{"formula": "Li4TeO5", "sg": "P-1", "case": "-4.5% biaxial strain in the (010) plane, other dimensions held", "xc": "DFT-PBEsol", "orientationally averaged effective hole mass (harmonic average) [m₀]": 1.814, "total energy per atom referenced to zero strain [meV per atom]": 30.89, "average in-plane stress (tensile positive) [GPa]": -12.73}
{"formula": "ditantalum pentoxide (Ta2O5)", "sg": "Cmmm", "xc": "DFT-PBEsol", "unit cell dimension a [angstrom]": 3.839, "lattice constant b [angstrom]": 13.01, "lattice parameter c [angstrom]": 3.860, "theoretical density [g cm⁻³]": 7.613, "average distance from each atom to its closest neighbor [angstrom]": 1.933, "shortest Ta–neighbor distance in the first coordination shell [angstrom]": 1.900, "measured": "Ta2O5 (phase not stated): density = 8.02 g/cm³"}
{"formula": "Al2B2As3P", "sg": "P-6m2", "xc": "PBE+D3(BJ)", "remark": "without LO-TO splitting", "top zone-centre optical mode [cm⁻¹]": 819}
{"formula": "TiPd2Hg", "sg": "Fm-3m", "xc": "optB88-vdW", "density of states within about 0.2 eV of the Fermi energy [states/eV per atom]": 0.855, "average Fermi velocity [10⁵ m/s]": 3.545}
{"formula": "ZnSnN2", "sg": "P3m1", "xc": "PET-OMat-S (machine-learned potential)", "second-order elastic constant C44 [GPa]": 50.67, "Hill-averaged Poisson ratio": 0.284, "polycrystalline P-wave velocity [km/s]": 5.752, "transverse wave speed c_T in a polycrystalline solid [km/s]": 3.161, "Debye temperature (elastic) [K]": 434.8}
{"formula": "BiSc2AlO6", "sg": "R3", "case": "on the lattice of BiFe2AlO6", "xc": "DFT (LDA)", "computed energy gap [eV]": 2.40}
{"formula": "ordered BaTe0.75Se0.25", "sg": "Pm-3m", "xc": "GW (G0W0@PBE)", "computed energy gap [eV]": 2.53}
{"formula": "LiScAs2O7", "sg": "C2", "xc": "DFT-PBE", "remark": "doubtful", "orientationally averaged effective hole mass (harmonic average) [m₀]": 3.832}
{"formula": "tin(II) oxide (SnO)", "case": "nanosheet, biaxial in-plane strain ε = -2%", "xc": "SevenNet-l3i5 (machine-learned potential)", "remark": "without LO-TO splitting", "top zone-centre optical mode [cm⁻¹]": 424}
{"formula": "Co3Ni2Si10", "sg": "R-3m", "xc": "MACE-MPA-0 (machine-learned potential)", "polycrystalline shear modulus in the Voigt-Reuss-Hill approximation [GPa]": 64.21, "Young's modulus E in the Hill approximation [GPa]": 172.5, "second-order elastic constant C11 [GPa]": 288.5, "second-order elastic constant C12 [GPa]": 140.8, "second-order elastic constant C13 [GPa]": 122.4, "second-order elastic constant C33 [GPa]": 303.8}
{"formula": "A15 vanadium-gallium", "sg": "Pm-3n", "case": "FM ordering", "xc": "WC", "density of states within about 0.2 eV of the Fermi energy [states/eV per atom]": 1.721, "DOS spin polarization near E_F [%]": -9.23, "maximum local spin moment [μB]": 0.330}
{"formula": "GaAl2NP2", "sg": "I-4m2", "case": "at the lattice parameters of InAl2NP2", "xc": "DFT-PBE", "average distance from each atom to its closest neighbor [angstrom]": 2.238, "average Ga-site bond length (4 nearest neighbors) [angstrom]": 2.385}
{"formula": "HfSSe", "sg": "P3m1", "case": "+1% biaxial strain in the (0001) plane", "xc": "DFT (LDA)", "mean atomic volume [Å³/atom]": 22.4}
{"formula": "GeZrO4", "sg": "Cmmm", "xc": "DFT-PBEsol", "theoretical density [g cm⁻³]": 5.682, "average distance from each atom to its closest neighbor [angstrom]": 1.940, "unit cell dimension a [angstrom]": 6.530, "lattice constant b [angstrom]": 6.672, "lattice parameter c [angstrom]": 3.057, "average Ge-site bond length (6 nearest neighbors) [angstrom]": 1.935}
{"formula": "CdZn2Te3", "sg": "P63mc", "xc": "DFT-r2SCAN", "computed minimum direct band gap [eV]": 1.371}
{"formula": "Na2La2Si3O10", "sg": "I4/mmm", "xc": "r2SCAN+D3(BJ)", "E_form [eV per atom]": -3.01}
{"formula": "SnSiGe2", "sg": "P3m1", "case": "P3m1 order with 17% unlike pairs", "xc": "DFT-PBE", "theoretical density [g cm⁻³]": 4.694, "average distance from each atom to its closest neighbor [angstrom]": 2.513, "unit cell dimension a [angstrom]": 4.179, "lattice parameter c [angstrom]": 20.50}
{"formula": "Na2AuP", "sg": "Cmcm", "case": "-0.5% uniaxial strain parallel to [001]", "xc": "DFT-PBE", "mean atomic volume [Å³/atom]": 22.1}
{"formula": "Ba2TiNbSe6", "sg": "P-3m1", "xc": "DFT (LDA)", "mean atomic volume [Å³/atom]": 24.5}
{"formula": "wurtzite MgO", "sg": "P63mc", "case": "+1.6% uniaxial strain along [11-20]", "xc": "MACE-MPA-0 (machine-learned potential)", "mean atomic volume [Å³/atom]": 12.2, "measured": "unstrained MgO (Fm-3m): volume = 9.35 Å³/atom (300 K, diffraction)"}
{"formula": "K4Ag2AsBi", "sg": "Amm2", "case": "+3% biaxial strain in (001), no Poisson relaxation", "xc": "PET-MAD-S 1.6+D3(BJ) (machine-learned potential)", "total energy per atom referenced to zero strain [meV per atom]": 7.050, "average in-plane stress (tensile positive) [GPa]": 1.056}
{"formula": "Nd2CuO4", "sg": "I4/mmm", "case": "-1.5% biaxial strain in the (001) plane", "xc": "CHGNet 0.3.0 (machine-learned potential)", "total energy per atom referenced to zero strain [meV per atom]": 5.949, "average in-plane stress (tensile positive) [GPa]": -4.761}
{"formula": "IrPdNiSi6", "sg": "Imm2", "xc": "PET-OMat-S (machine-learned potential)", "softest optical mode frequency at q = 0 (negative if unstable) [cm⁻¹]": 80.57}
{"formula": "TiV2NbO8", "sg": "Immm", "xc": "DFT-PBEsol", "mean atomic volume [Å³/atom]": 10.4}
{"formula": "LaNbS4", "sg": "Cm", "xc": "revTPSS", "remark": "doubtful: it includes the strain energy of another functional's geometry", "E_form [eV per atom]": -1.12}
{"formula": "ordered Ba0.5Sr0.5ZrO3", "sg": "Fm-3m", "case": "at the lattice parameters of BaCaZr2O6", "xc": "PBE0@PBE", "computed energy gap [eV]": 5.85}
{"formula": "Zn3Bi2", "sg": "Pn-3m", "xc": "PW91", "remark": "doubtful", "density of states within about 0.2 eV of the Fermi energy [states/eV per atom]": 0.314}
{"formula": "Cd2STe", "sg": "P3m1", "case": "+0.75% biaxial strain in the (0001) plane", "xc": "DFT-PBEsol", "remark": "without LO-TO splitting", "top zone-centre optical mode [cm⁻¹]": 258}
{"formula": "Ho4Co13B4", "sg": "Cmmm", "xc": "DFT-PBE", "remark": "4f levels left out", "computed E_g sampled on the k-grid (possibly larger than the full-zone gap, set to 0 when less than 0.1 eV) [eV]": 0.00}
{"formula": "Al3B3N5P", "sg": "Amm2", "xc": "DFT-PBEsol", "orientationally averaged effective hole mass (harmonic average) [m₀]": 1.438}
{"formula": "TaSbS5", "sg": "I4mm", "case": "under 20 GPa", "xc": "DFT-PBEsol", "density of states within about 0.2 eV of the Fermi energy [states/eV per atom]": 0.543}
{"formula": "rock-salt strontium monosulfide", "xc": "DFT-r2SCAN", "E_form [eV per atom]": -2.47, "measured": "formation enthalpy = -472.4 kJ/mol (298 K)"}